HSE gives EuMg$_2$Sb$_2$ (space group P-3m1, trigonal) a spin moment per Eu atom of 6.97 Bohr magnetons.
rev-vdW-DF2 gives MoPt (space group Pmma) an E$_f$ of -0.3 eV atom⁻¹.
rev-vdW-DF2 predicts that Co$_2$MnSn (space group Fm-3m, cubic) has an average volume per atom of 13 A^3/atom. Experimentally, it has a volume of 13.57 Å³/atom (diffraction).
r2SCANh gives 1T-TiTe$_2$ an average volume per atom of 29 A^3/atom. Experimentally, it has a volume of 26.76 Å³/atom (diffraction).
GGA-PBEsol predicts that NiNb$_2$O$_6$ (space group Pbcn, orthorhombic) has a unit-cell edge length a of 13.929 Å, a b-axis length of 5.649 Å and a lattice parameter c of 4.996 Å. Measurements on it find a = 14.023, b = 5.677, c = 5.018 Å (columbite, orthorhombic, 300 K, Pbcn setting, powder XRD, on the paper's own axes).
RPBE gives half-Heusler LiCdP (space group F-43m, cubic) an E$_f$ of -0.5 eV atom⁻¹.
LC-ωPBE gives BiCdO2Cl (space group P21/m) (on the r2SCAN+rVV10 structure) a theoretical E$_g$ (direct) of 9.32 eV.
vdW-DF2 predicts that Ga2SnGeS6 (space group Fdd2) has an E$_f$ of -0.5 eV atom⁻¹.
r²SCAN predicts that LaB$_4$ (space group P4/mbm, tetragonal) has an E$_f$ of -0.6 eV atom⁻¹.
optB86b-vdW predicts that NaAsSe2 (space group Pbca) has a theoretical E$_g$ (direct) of 1.04 eV. Experimentally, NaAsSe2 (gamma, monoclinic Pc) has a band gap of 1.87 eV (powder, 300 K, diffuse reflectance).
B3LYP predicts that scacchite (MnCl$_2$) (remark: it relaxed far from the starting structure) has a unit-cell edge length a of 3.777 Å and a lattice parameter c of 26.395 Å. In the lab, it shows a = 3.71 Å.
optB88-vdW gives Ta$_2$AlC MAX phase an average volume per atom of 14 A^3/atom.
GGA-PBEsol gives fluorite-type LaH2 (space group Fm-3m) a magnetization M of 0.0 μB per atom.
vdW-DF-cx gives orthorhombic PdSe$_2$ (remark: without LO-TO splitting) a highest optical phonon frequency at Γ of 193 cm-1. In experiments on it, the highest zone-centre phonon is 271.5 cm⁻¹ (orthorhombic puckered pentagonal layered, 300 K, Raman).
rVV10 gives monoclinic BiMnO$_3$ (space group C2/c, monoclinic) an E$_f$ of -1.6 eV atom⁻¹.
LAK gives TbN (space group Fm-3m) (remark: 4f levels left out) a theoretical E$_g$ (direct) of 0.92 eV.
vdW-DF3-opt2 predicts that empressite (AgTe) has an E$_f$ of 0.0 eV atom⁻¹.
vdW-DF3-opt2 predicts that zinc-blende GaAs (space group F-43m) has a unit-cell edge length a of 5.704 Å. In the lab, it shows a = 5.653 Å (zincblende, 300 K).
AM05 predicts that hexagonal close-packed Mg has a bulk modulus K of 38 GPa. Measurements on Mg (P63/mmc) find a bulk modulus of 35.6 GPa (hcp, 298 K, annealed).
PBE0 predicts that LuCd$_4$O(BO$_3$)$_3$ (space group Cm, monoclinic) (structure from r2SCAN relaxation) has a theoretical E$_g$ (direct) of 4.60 eV.
BLYP predicts that Ru2VSi (space group Fm-3m) has a spin moment per V atom of 0.87 Bohr magnetons.
GGA-PBEsol predicts that zinc-blende GaN (space group F-43m, cubic) has an E$_f$ of -0.6 eV atom⁻¹. As measured, GaN (P63mc) has a formation enthalpy of -130 kJ/mol (a quantity whose measured values have been debated).
r²SCAN predicts that In4(P2S6)3 (space group P21/c) has an E$_f$ of -0.5 eV atom⁻¹.
GGA-PBE gives Pb$_4$Ga$_4$GeS$_{12}$ (space group P-42$_1$c, tetragonal) an E$_f$ of -0.6 eV atom⁻¹.
B3LYP predicts that BaMn2Sb2 (space group I4/mmm) has a unit-cell edge length a of 4.515 Å and a lattice parameter c of 14.853 Å. Experimentally, it has a = 4.397, c = 14.33 Å (tetragonal ThCr2Si2-type, single crystal, 300 K, single-crystal XRD).
r2SCAN+D4 gives Na2MnGe2Se6 (space group I4/mcm) an E$_f$ of -0.8 eV atom⁻¹.
r²SCAN predicts that Bi$_{12}$SiO$_{20}$ (space group I23, cubic) has a cohesive energy (E$_c$) of 4.13 eV atom⁻¹.
AM05 gives Ba$_2$B$_{10}$O$_{17}$ (space group P-1, triclinic) (remark: it relaxed far from the starting structure) an average volume per atom of 11 A^3/atom. Experimentally, it has a volume of 10.64 Å³/atom (296 K, diffraction).
RPBE predicts that Eu$_3$In$_2$P$_4$ (space group Pnnm, orthorhombic) has a spin moment per Eu atom of 6.78 Bohr magnetons.
revPBE gives HoFeO3 (space group Pnma) (remark: 4f moments left out) a spin moment per Fe atom of 3.58 Bohr magnetons. As measured, it has an ordered moment of 4.6 μB (for Fe, 43 K).
PBE0 predicts that monoclinic Al$_2$Mo$_3$O$_{12}$ has a theoretical electronic band gap of 6.2 eV.
PBE0 predicts that rock-salt BaTe has a unit-cell edge length a of 7.046 Å. When it is measured, a = 6.99 Å (rock-salt, 298 K).